Simulation summary

| formula | symmetry | system | method | remark | result | experiment |
|---|---|---|---|---|---|---|
| Sr3Sc2O5Te | P4/mmm | - | r2SCAN+D3(BJ)-ATM | doubtful | directionally averaged hole effective mass (harmonic mean) 0.660 mₑ | - |
| CaCuGaAl2 | I4mm | - | PBEsol | - | atomic volume 18.2 Å³/atom | - |
| Ag2GaSn | P4/mmm | - | r2SCAN | - | calculated bandgap 0.00 eV | - |
| CsRb2At3 | P-3m1 | +1% biaxial strain in the (0001) plane | DSH | - | calculated bandgap 5.45 eV | - |
| SrAg2P4 | I4/mmm | - | HSE06 | - | calculated bandgap 0.00 eV | - |
| MgPd3Cu2 | P-3m1 | - | PBEsol | - | near-Fermi-level density of states (DOS, window half-width ≈ 0.2 eV) 0.222 states/eV per atom; VRH shear modulus G 55.34 GPa; modulus of elasticity (Hill average) 148.3 GPa; C11 264.3 GPa; C12 115.8 GPa; C13 87.03 GPa | - |
| Li2Ga | Cmcm | -1% uniaxial strain along [010] | PBEsol | - | near-Fermi-level density of states (DOS, window half-width ≈ 0.2 eV) 0.235 states/eV per atom; total energy per atom referenced to zero strain 0.198 meV per atom; applied uniaxial stress (σ > 0 for tension) -0.494 GPa | - |
| HfZrMoN2 | R3m | - | r2SCAN | - | near-Fermi-level density of states (DOS, window half-width ≈ 0.2 eV) 0.431 states/eV per atom; isotropically averaged Drude plasma energy 4.521 eV; ω_p (basal plane) 4.300 eV; c-axis Drude plasma frequency 4.932 eV; (ρλ)_avg over directions 12.73 10⁻¹⁶ Ω m²; bulk resistivity × MFP, basal plane 13.58 10⁻¹⁶ Ω m² | - |
| ordered W0.5Mo0.5Pt2 | P4/mmm | - | PBEsol | - | near-Fermi-level density of states (DOS, window half-width ≈ 0.4 eV) 0.696 states/eV per atom | - |
| GeSi2 | P-3m1 | - | B3PW91 | - | calculated lowest direct band-gap energy E_dir 2.376 eV | - |
| CaZn2P2 | P-3m1 | - | optB88-vdW | - | atomic volume 19.5 Å³/atom | volume = 19.31 Å³/atom (diffraction) |
| FeRhSi2 | P4/mmm | - | SCAN | - | calculated bandgap 0.00 eV | - |
| Pb2MgS3 | P-3m1 | - | PBEsol | - | bulk modulus B 65 GPa | - |
| Ti3MoGe2 | P-3m1 | - | r2SCAN | - | electron-phonon resistivity at 300 K 65.0 uOhm cm | - |
| A15 V3Pt | Pm-3n | - | PBEsol | without LO-TO splitting | highest phonon wavenumber at q = 0 (without LO–TO splitting) 294 cm^-1 | - |
| Li4SrSb2 | R-3m | - | PBEsol | - | calculated lowest direct band-gap energy E_dir 1.469 eV | - |
| BeHg3TeS3 | R3m | - | HSE06 | - | formation energy per atom -0.38 eV atom⁻¹ | - |
| D022 TaPd3 | I4/mmm | +3% biaxial strain in the (001) plane | revTPSS | - | atomic volume 15.4 Å³/atom | unstrained TaPd3 (I4/mmm): volume = 15.01 Å³/atom (diffraction) |
| ordered Ba2Se0.5S2.5 | Cm | - | HSE06 | - | calculated bandgap 2.67 eV | - |
| TaSiP | P4/nmm | - | MACE-MPA-0 (machine-learned potential) | - | formation energy per atom -0.57 eV atom⁻¹ | - |
| Rb2PbAs2 | Ibam | - | r2SCAN | - | effective mass of electrons 0.19 mₑ | - |
| ZrTiC | C2/m | - | r2SCAN | - | unit-cell parameter a 10.43 Å; b lattice parameter 3.221 Å; c lattice constant 5.553 Å; D_calc 5.487 g/cm3; mean nearest-neighbor separation 2.175 Å; conventional unit-cell parameter β 101.2 ° | - |
| BiCuO2 | P63/mmc | - | TPSSh | - | calculated lowest direct band-gap energy E_dir 2.222 eV | - |
| KYIn2I3Cl3 | P1 | - | HSE06 | - | Γ-point frequency of the computational cell's topmost phonon branch 247.2 cm^-1 | - |
| D019 Ti3Sn | - | - | PET-OMat-S (machine-learned potential) | - | formation energy per atom -0.31 eV atom⁻¹ | - |
| ZrCl4 | I-42m | at 2 GPa | r2SCAN+D3(BJ) | - | atomic volume 26.9 Å³/atom | ZrCl4 (P2/c) at ambient pressure: volume = 27.82 Å³/atom (diffraction) |
| HgB2C8N8 | P-3m1 | -3% (0001) biaxial strain | PBEsol0 | - | calculated lowest direct band-gap energy E_dir 7.071 eV | - |
| B5N2P2As | I-4m2 | - | r2SCAN+rVV10 | - | calculated bandgap 0.44 eV | - |
| WO3 | P-421m | -0.75% biaxial strain in the (100) plane | PBEsol | - | lowest q = 0 optical phonon frequency ν_opt (minus sign if imaginary) 57.60 cm^-1 | - |
| GaAlS2Se | Cm | [010] axis strained uniaxially by +1.2% | evGW@r2SCAN | - | calculated bandgap 3.82 eV | - |
| Sn3NbS2Se3 | P3m1 | - | r2SCAN+rVV10 | - | near-Fermi-level density of states (DOS, window half-width ≈ 0.2 eV) 0.316 states/eV per atom | - |
| YCuAl | P-62m | - | PBEsol | - | ab-plane electron-phonon resistivity at 300 K 39.99 uOhm cm; e-ph resistivity at 300 K (I ∥ c) 15.38 uOhm cm; electron-phonon coupling parameter 0.278; mean free path of electrons at 300 K 7.205 nm | - |